Calculated properties

Al1 Ru1 (P-6m2)
functional: rSCAN
electronic DOS in a window of about ±0.2 eV centered on the Fermi energy: 0.457 states/eV per atom
Fermi-surface average of v_F: 7.097 10⁵ m/s

Au1 Ti1 (Pm-3m), lattice fixed to that of TiPd
functional: LDA
electronic DOS in a window of about ±0.2 eV centered on the Fermi energy: 1.557 states/eV per atom
Fermi-surface average of v_F: 3.032 10⁵ m/s
highest spin moment of any atom: 0.000 Bohr magnetons
observed: unstrained Au1 Ti1 (orthorhombic Pmma): ordered moment 0.15 μB (for Ti, neutron diffraction)

Ge4 Ni1 Pd3 (Pm), +1.2% (001) biaxial strain
functional: PBEsol
electronic DOS in a window of about ±0.2 eV centered on the Fermi energy: 0.277 states/eV per atom
strain-induced change in total energy: 2.521 meV per atom
average in-plane stress (tensile positive): 2.236 GPa

Nb2 S2 Se1 Te1 (P3m1), lattice fixed to that of Mo2S2SeTe
functional: PBE+D3(BJ)
electronic DOS in a window of about ±0.2 eV centered on the Fermi energy: 1.094 states/eV per atom

Br1 C1 Y1, nanosheet
functional: r2SCAN
electronic DOS in a window of about ±0.2 eV centered on the Fermi energy: 0.259 states/eV per atom

N1 Ti1, +1% (110) biaxial strain
functional: PBE
electronic DOS in a window of about ±0.2 eV centered on the Fermi energy: 0.435 states/eV per atom
Fermi-surface average of v_F: 6.851 10⁵ m/s
strain-induced change in total energy: 3.285 meV per atom
average in-plane stress (tensile positive): 5.559 GPa

As1 Ga1 Sc2 Ta2 (F222), +1.6% equibiaxial strain in (010), other strain components zero
functional: PBE
remark: doubtful
electronic DOS in a window of about ±0.2 eV centered on the Fermi energy: 0.379 states/eV per atom

As2 Ta1 (I4/mmm)
functional: vdW-DF-C09
electronic DOS in a window of about ±0.2 eV centered on the Fermi energy: 0.456 states/eV per atom

Mo1 N2 Zr1 (P-6m2)
functional: LDA
electronic DOS in a window of about ±0.2 eV centered on the Fermi energy: 0.518 states/eV per atom
Fermi-surface average of v_F: 2.721 10⁵ m/s

Al6 Ru3 Ti1 (Amm2)
functional: rev-vdW-DF2
electronic DOS in a window of about ±0.2 eV centered on the Fermi energy: 0.420 states/eV per atom

Au1 Cu2 Ni1 Sn2 (I4mm)
functional: PBEsol
electronic DOS in a window of about ±0.2 eV centered on the Fermi energy: 0.341 states/eV per atom

C2 Ta1 V1 (P4/mmm), lattice fixed to that of TaNbC2
functional: optB88-vdW
electronic DOS in a window of about ±0.2 eV centered on the Fermi energy: 0.602 states/eV per atom
Fermi-surface average of v_F: 4.490 10⁵ m/s
G_VRH: 159.5 GPa
polycrystalline Young's modulus (Hill): 378.4 GPa
c11: 423.1 GPa
c12: 92.73 GPa

In2 N1 Sb1 (P3m1)
functional: PBEsol
remark: doubtful
electronic DOS in a window of about ±0.2 eV centered on the Fermi energy: 0.280 states/eV per atom
Fermi-surface average of v_F: 7.710 10⁵ m/s

Hf4 N5 Ru1 (I4/mmm)
functional: PBE
electronic DOS in a window of about ±0.2 eV centered on the Fermi energy: 0.336 states/eV per atom

N3 Ta1 Ti1 V1 (Imm2)
functional: AM05
electronic DOS in a window of about ±0.2 eV centered on the Fermi energy: 0.557 states/eV per atom

Mo1 N2 W1 (Pmma), uniaxial strain ∥ [010]: +3%
functional: PBE
electronic DOS in a window of about ±0.2 eV centered on the Fermi energy: 0.424 states/eV per atom
strain-induced change in total energy: 13.11 meV per atom
tension-positive uniaxial stress: 13.66 GPa

CoNi3Al4 (R-3m)
functional: PBE
electronic DOS in a window of about ±0.2 eV centered on the Fermi energy: 0.491 states/eV per atom

Ca1 Cu1 O2 (Cmcm)
functional: PBEsol
electronic DOS in a window of about ±0.2 eV centered on the Fermi energy: 0.171 states/eV per atom

Ag3 In3 Ni4 (P2/m), +2.25% (100) biaxial strain
functional: LAK
electronic DOS in a window of about ±0.2 eV centered on the Fermi energy: 0.603 states/eV per atom

LiCaMg2 (P4/mmm), +1.2% biaxial strain in the (001) plane
functional: PBE
electronic DOS in a window of about ±0.2 eV centered on the Fermi energy: 0.559 states/eV per atom
strain-induced change in total energy: 1.026 meV per atom
average in-plane stress (tensile positive): 0.541 GPa

Nb1 O6 Sr2 Zr1 (P4/mmm), pressure: 8 GPa
functional: LAK
electronic DOS in a window of about ±0.2 eV centered on the Fermi energy: 0.226 states/eV per atom

AgAsO2 (P4mm), on the lattice of AgSbO2
functional: r2SCAN
remark: doubtful
electronic DOS in a window of about ±0.2 eV centered on the Fermi energy: 0.093 states/eV per atom

Ni
functional: PBE
electronic DOS in a window of about ±0.2 eV centered on the Fermi energy: 1.589 states/eV per atom
Fermi-surface average of v_F: 2.948 10⁵ m/s
spin polarisation near the Fermi level: -78.73 %
highest spin moment of any atom: 0.666 Bohr magnetons
G_VRH: 95.88 GPa
polycrystalline Young's modulus (Hill): 247.6 GPa
observed: ordered moment 0.6 μB (fcc, for Ni, 0 K, neutron diffraction), shear modulus 76 GPa (typical value), Young's modulus 207 GPa (fcc, average)

Cl6 Hf1 Zr1 (P312), pressure: 3 GPa
functional: r2SCAN
electronic DOS in a window of about ±0.2 eV centered on the Fermi energy: 0.735 states/eV per atom

TiMo (Cmmm)
functional: PBE
electronic DOS in a window of about ±0.2 eV centered on the Fermi energy: 1.220 states/eV per atom
Fermi-surface average of v_F: 4.374 10⁵ m/s
relative total energy (Pmm2 phase taken as zero): 2.84 meV per atom

Si4 Ti1 W2 Zr1 (Pmm2)
functional: LDA
electronic DOS in a window of about ±0.2 eV centered on the Fermi energy: 0.457 states/eV per atom

Ag1 Co1 Ge2 (Pmn2_1)
functional: PW91
electronic DOS in a window of about ±0.2 eV centered on the Fermi energy: 0.406 states/eV per atom

Cl1 N1 Na1 Ti1 (R3m)
functional: PBEsol
remark: doubtful
electronic DOS in a window of about ±0.2 eV centered on the Fermi energy: 0.349 states/eV per atom
spin polarisation near the Fermi level: 39.18 %

ZnRuP2 (R3m), +1.6% biaxial strain in the (0001) plane
functional: PBEsol
electronic DOS in a window of about ±0.2 eV centered on the Fermi energy: 0.778 states/eV per atom
Fermi-surface average of v_F: 3.444 10⁵ m/s
strain-induced change in total energy: 4.799 meV per atom
average in-plane stress (tensile positive): 2.477 GPa

Zr2CoCu (Pm), -1.5% uniaxial strain along [001]
functional: PBEsol
electronic DOS in a window of about ±0.2 eV centered on the Fermi energy: 0.885 states/eV per atom
Fermi-surface average of v_F: 2.294 10⁵ m/s

PbInNH2 (P-6m2), on the lattice of CaInNH2
functional: PBE
remark: doubtful
electronic DOS in a window of about ±0.2 eV centered on the Fermi energy: 0.106 states/eV per atom

Au1 Sb2 Si2 (C2/c)
functional: r2SCAN
electronic DOS in a window of about ±0.2 eV centered on the Fermi energy: 0.268 states/eV per atom